NiIr$_{3}$ intermetallic (space group Pm$\bar{3}$m) by rSCAN (remark: doubtful) => formation energy from the elements 0.08 eV/atom
indium aluminum gallium selenide In$_{6}$AlGaSe$_{8}$ (space group P$\bar{4}$2m) by PW91 (remark: doubtful: the cell and its end members may not have kept one structure) => excess enthalpy over a mechanical mixture of I$\bar{4}$2m In$_{3}$GaSe$_{4}$ and I$\bar{4}$2m In$_{3}$AlSe$_{4}$ 0.069 meV/atom
clinopyroxene magnesium metagermanate, (001) facet, 10.2 Å film by DFT-r2SCAN => ionization potential 6.65 eV
anti-NiAs-type niobium nitride, (10$\bar{1}$0) facet, 10.2 Å film by rev-vdW-DF2 => calculated VBM–CBM gap 0.00 eV [expt.: bulk NbN (Fm-3m): band gap = 0 eV (a metal, no gap)]
RuSeTe (space group Pmn21), (100) surface, 7.9 Å film by DFT-PBE => mean nearest-neighbour (NN) spacing 2.457 Å, slab thickness between the outermost nuclei 6.116 Å, shortest interatomic distance d$_{min}$ 2.351 Å
GaB4N5 (space group R3m), C substituting for N (site 1 of 5), 6.67% C by DFT-PBEsol (remark: doubtful) => total magnetic moment per cell 0.120 Bohr magnetons, maximum local spin moment 0.029 Bohr magnetons
MoSeTe (space group P3m1), 2D slab, 1 layer by PET-OMAD-S (machine-learned potential) (remark: doubtful: it includes the strain energy of another functional's geometry) => formation energy from the elements -0.43 eV/atom
HfZrSi2O8 (space group I-4), neutral Zr vacancy, 60-atom cell, from the pure elements by DFT-r2SCAN (remark: doubtful: it includes the strain energy of another functional's geometry) => E$_{form}$ 17.47 eV
orthorhombic nickel germanide (space group Pnma), (001) facet, 11.5 Å film by DFT (LDA) (remark: doubtful: it includes the strain energy of another functional's geometry) => E$_{surf}$ 1.92 J m-2
rhombohedral bismuth ferrite (space group R3c), neutral iron-on-bismuth antisite defect (FeBi), 30-atom cell by DFT-PBEsol => calculated widest gap in the density of states around E$_{F}$ 0.603 eV, calculated occupied-unoccupied gap 0.603 eV
Nb2WTaMo (space group Amm2) by DFT-PBE => electronic density of states near the Fermi level (within about 0.4 eV) 0.792 states/eV per atom, excess enthalpy over a mechanical mixture of Fmm2 Nb$_{2}$WMo$_{2}$ and Fmm2 Nb$_{2}$WTa$_{2}$ -61.29 meV/atom
tsumoite (bismuth monotelluride), neutral missing tellurium atom (VTe) (site 2 of 3), 36-atom cell, Bi-rich by SevenNet-0+D3(BJ) (machine-learned potential) => E$_{form}$ 1.06 eV
iron nickel boride FeNiB$_{2}$ (space group Pmn2$_{1}$), (100) facet, 7.7 Å film by RPBE (remark: doubtful) => E$_{vac}$ − E$_{F}$ 4.81 eV
ThNi$_{2}$ intermetallic (space group Fd$\bar{3}$m), neutral boron interstitial (B$_\text{i}$), 24-atom cell, Th-rich by DFT-PBEsol => E$_{form}$ 0.52 eV
PtCoAl intermetallic (space group I4mm), (100) facet, 5.5 Å film by DFT (LDA) => E$_{vac}$ − E$_{F}$ 4.83 eV
InGaAl2O6 (space group Cm), Hg at the In position (Hg_In), 1 in 4 by DFT-PBEsol => lattice parameter along the a axis 12.31 Å, unit-cell parameter b 3.016 Å, unit-cell parameter c 5.856 Å, average distance from the dopant site to its 4 nearest neighbors 2.121 Å, lattice volume change on a per-atom basis -0.723 %
AlGaP$_{2}$O$_{8}$ (space group C2) by DFT-PBEsol => mean bond length at the Ga site for 4-fold coordination 1.827 Å, mean bond length at the Al site for 4-fold coordination 1.743 Å
gallium aluminum nitride Ga$_{3}$AlN$_{4}$ (space group Pm), silicon on the nitrogen site (SiN) (site 3 of 4), 1 in 16 by DFT-PBE => lattice parameter along the a axis 5.307 Å, unit-cell parameter b 3.216 Å, unit-cell parameter c 5.641 Å, average distance from the dopant site to its 4 nearest neighbors 2.271 Å, lattice volume change on a per-atom basis 4.812 %
nickel, (111)-oriented film, about 10 Å thick, with Fe for the outermost Ni by DFT-PBE => E$_{vac}$ − E$_{F}$ 5.06 eV
lithium manganese fluoride Li$_{2}$MnF$_{4}$ (space group Cmmm), neutral manganese-on-lithium antisite defect (MnLi), 28-atom cell by DFT-PBEsol => total magnetic moment per cell 24 Bohr magnetons, maximum local spin moment 4.538 Bohr magnetons
zirconium titanium nitride ZrTi$_{5}$N$_{6}$ (space group C2/m), (100) facet, 19.2 Å film by WC => electronic density of states near the Fermi level (within about 0.2 eV) 0.436 states/eV per atom
LiGe$_{2}$N$_{3}$ (space group Cmc2$_{1}$), oxygen on the nitrogen site (ON) (4-fold site), 1 in 18 by DFT (LDA) => calculated widest gap in the density of states around E$_{F}$ 2.621 eV, calculated occupied-unoccupied gap 0.000 eV [expt.: undoped LiGe2N3 (Cmc21): band gap = 3.9 eV (powder, diffuse reflectance)]
aluminum gallium nitride AlGaN$_{2}$ (space group R$\bar{3}$m) by revTPSS => calculated VBM–CBM gap 2.31 eV
indium aluminum antimonide InAlSb$_{2}$ (space group R3m), neutral missing antimony atom (VSb) (next to 1 Al and 3 In), 28-atom cell by BLYP (remark: doubtful) => total magnetic moment per cell 0.001 Bohr magnetons, maximum local spin moment 0.000 Bohr magnetons
CoNiGeSi (space group Pmc2$_{1}$) by SevenNet-l3i5 (machine-learned potential) => V/N 12.7 Å3/atom
TaSnS$_{3}$Se (space group Pm), 2D slab, 2 layers by rev-vdW-DF2 => electronic density of states near the Fermi level (within about 0.2 eV) 0.389 states/eV per atom
hafnium zirconium oxide HfZr$_{3}$O$_{8}$ (space group P1) by PBE0@PBE => calculated VBM–CBM gap 6.37 eV
Ag$_{4}$IBr$_{3}$ (space group Pm$\bar{3}$m) by DFT-PBEsol => formation energy from the elements -0.36 eV/atom
zirconium titanium platinum silicide Zr$_{2}$TiPtSi$_{4}$ (space group Pm) by MS2 (remark: doubtful: the average over energy may be far from the value at the Fermi level itself, and can even change the other way) => electronic density of states near the Fermi level (within about 0.4 eV) 0.488 states/eV per atom
TaNbSe3 (space group P21/m), (010) surface, 6.9 Å film by DFT-PBE => mean nearest-neighbour (NN) spacing 2.503 Å, slab thickness between the outermost nuclei 6.134 Å, shortest interatomic distance d$_{min}$ 2.423 Å
TaV4, (110) film, about 8 Å thick ({321} on the underlying cubic axes), with Nb for the outermost V by DFT-PBE => E$_{vac}$ − E$_{F}$ 3.96 eV
Nb2CN (space group Imm2), (100) surface, 6.0 Å film by DFT-PBEsol => electronic density of states near the Fermi level (within about 0.2 eV) 0.602 states/eV per atom